1. Cs2LiTlCl6 (Fm-3m), +1% biaxial strain in the (001) plane: AM05 energy relative to the unstrained cell 0.344 meV/atom, mean in-plane stress, positive in tension 0.216 GPa
2. Heusler TiCu2Al, +0.8% biaxial strain in the (001) plane: GGA-PBEsol volume 13.3 Å³ per atom [measured: unstrained TiCu2Al (Fm-3m): volume 13.66 Å³/atom (diffraction)]
3. Ti6CO2 (P-31m): HSE density of states within about 0.2 eV of the Fermi level 0.545 states/eV per atom
4. HfTe2 (I4/mmm): r²SCAN+rVV10 (remark: without LO-TO splitting) top optical phonon 155 cm⁻¹
5. BaO (P63/mmc), started as wurtzite: PET-OMAD-S (machine-learned potential) shear modulus (Hill average) 16.07 GPa, Young's modulus (Hill average) 44.21 GPa, energy relative to the rocksalt structure 25.25 meV/atom, Poisson's ratio (Hill average) 0.376 [measured: BaO (Fm-3m): shear modulus 36.7 GPa; BaO (rock salt, Fm-3m): Poisson's ratio 0.256 (single crystal, 298 K, Hill average from single-crystal constants, ultrasonic pulse)]
6. β-WB, -2.4% uniaxial strain along [010]: PET-OMat-S (machine-learned potential) lowest optical phonon at the zone centre (negative if imaginary) 154.2 cm⁻¹
7. Rh4Sn3Pb5 (P-43m), -1.2% uniaxial strain along [110]: SevenNet-l3i5 (machine-learned potential) energy relative to the unstrained cell 0.383 meV/atom, uniaxial stress, positive in tension -0.430 GPa
8. orthorhombic YAlO3, at 9 GPa: GGA-PBEsol calculated smallest direct gap 5.742 eV
9. LaInOSe2 (Aem2): SevenNet-l3i5 (machine-learned potential) energy of formation -1.81 eV per atom
10. SnZr3 (I4/mmm): r²SCAN+rVV10 density of states within about 0.2 eV of the Fermi level 0.882 states/eV per atom, mean Fermi velocity 3.524 10⁵ m/s
11. Ba4PtP (P2/m), +1% biaxial strain in the (010) plane: r²SCAN volume 49.6 Å³ per atom
12. SnPtS3Se (P3m1): HSE06+D3(BJ) calculated band gap 1.15 eV
13. MnFe2Ru (I4/mmm): GGA-PBEsol density of states within about 0.2 eV of the Fermi level 1.498 states/eV per atom, mean Fermi velocity 3.398 10⁵ m/s, shear modulus (Hill average) 165.1 GPa, Young's modulus (Hill average) 422.6 GPa, elastic constant C11 448.8 GPa, elastic constant C12 260.1 GPa
14. TaNbWSi6 (Fmm2): rSCAN volume 14.2 Å³ per atom
15. InGaAl4N4P2 (Cm): GGA-PBEsol bulk modulus 128 GPa
16. MgZnGeSe4 (I-4): WC volume 24.3 Å³ per atom
17. MgAu2Se4 (I41/a): r²SCAN volume 22.3 Å³ per atom
18. InB4P4Sb (I-4): PET-OMat-S (machine-learned potential) energy of formation -0.06 eV per atom
19. CsRbCd2Bi2 (P4mm): GGA-PBEsol volume 36.5 Å³ per atom
20. CsAlTe2 (C2): r²SCAN (remark: doubtful; without LO-TO splitting) top optical phonon 366 cm⁻¹
21. Pt3Ni2Au (P4/mmm), at 2.5 GPa: LDA net moment 0.24 μB per atom
22. FePt2Ni (P4/mmm), -2.25% uniaxial strain along [001]: rev-vdW-DF2 density of states within about 0.2 eV of the Fermi level 0.943 states/eV per atom, mean Fermi velocity 3.068 10⁵ m/s, spin polarisation near the Fermi level -56.92 %, largest spin moment on one atom 3.085 μB, energy relative to the unstrained cell 3.671 meV/atom, uniaxial stress, positive in tension -3.699 GPa
23. TaVW2 (Imm2), on the lattice of TaNbW2: r²SCAN resistivity at 300 K 14.4 μΩ cm
24. Ti3Ru (Immm), +2% biaxial strain in the (001) plane, other dimensions held: HSE density of states within about 0.2 eV of the Fermi level 0.752 states/eV per atom, mean Fermi velocity 3.033 10⁵ m/s, energy relative to the unstrained cell 14.90 meV/atom, mean in-plane stress, positive in tension 7.232 GPa